compound  symmetry  case  method  remark  result  expt.
Ag5Au2  I4/mmm, tetragonal  (100) biaxial strain, ε = +1%  DFT-HSE06  -  calculated Eg 0.0 eV  -
SrMg3PbN4  P-1  P1 order with 27% unlike pairs  DFT-PBEsol  doubtful: it relaxed to a cell whose proportions differ from the given one's by over 8%  conduction-band effective mass 0.12 m₀  -
Cs2N3I  P4/mbm, tetragonal  -  SevenNet-0 (machine-learned potential)  -  min. optical phonon freq. at Γ (imag. as negative) 29.10 cm-1  -
CH6BF4N3  R3m  at 3 GPa  HSE06+BSE  -  binding energy of the first direct exciton 1.859 eV; lowest bright exciton energy 5.576 eV; n at 589 nm including e–h interaction 1.594  -
NbMnGa  I4mm, tetragonal  at the lattice parameters of VMnGa  DFT-HSE06  -  calculated Eg 0.0 eV  -
Sc2Mn2CSi2  C2/m, monoclinic  FM  rMS-RPBEl  -  net magnetic moment μ 0.3 μB per atom  -
Co5RhPt2  P3m1, trigonal  -  DFT-r2SCAN  -  net magnetic moment μ 1.4 μB per atom  -
Ta2W5  C2/m  -  DFT-r2SCAN  -  shortest Ta–neighbor distance in the first coordination shell 2.762 angstrom; longest Ta–neighbour distance in the first coordination sphere 3.206 angstrom  -
Au2HgSiS3Te  Cm, monoclinic  -  DFT-PBEsol  -  volume per atom 23 Å3/atom  -
tungsten disilicide (WSi2)  Pnma, orthorhombic  (001) biaxial strain, ε = -1.6%  DFT (LDA)  -  density of states within about 0.4 eV of the Fermi energy 0.106 states/eV per atom; strain energy 10.89 meV/atom; average in-plane stress (tensile positive) -8.016 GPa  -
β-magnesium pyrovanadate  -  (001) biaxial strain, ε = +1.5%  r2SCAN+D3(BJ)  doubtful  conduction-band effective mass 4.84 m₀  -
Ca4N2ClI  R-3m, rhombohedral  -  PET-OMat-S+D3(BJ) (machine-learned potential)  -  volume per atom 20 Å3/atom  -
ZrSeTe  P-1  -  DFT (LDA)  doubtful: it includes the strain energy of another functional's geometry  E_f -1.1 eV atom⁻¹  -
SnPb3S2SeTe  I4mm  -  DFT-HSE06  -  calculated direct gap Eg,dir 0.163 eV  -
Ca3WO6  P21/c  +1.2% uniaxial strain along [100]  DFT-HSE06  -  calculated Eg 4.6 eV  unstrained Ca3WO6 (P21/c): band gap 3.6 eV (powder, diffuse reflectance)
Co2Pt2Cu3  C2/m, monoclinic  (001) biaxial strain, ε = +1.5%  DFT-HSE06  -  net magnetic moment μ 0.7 μB per atom  -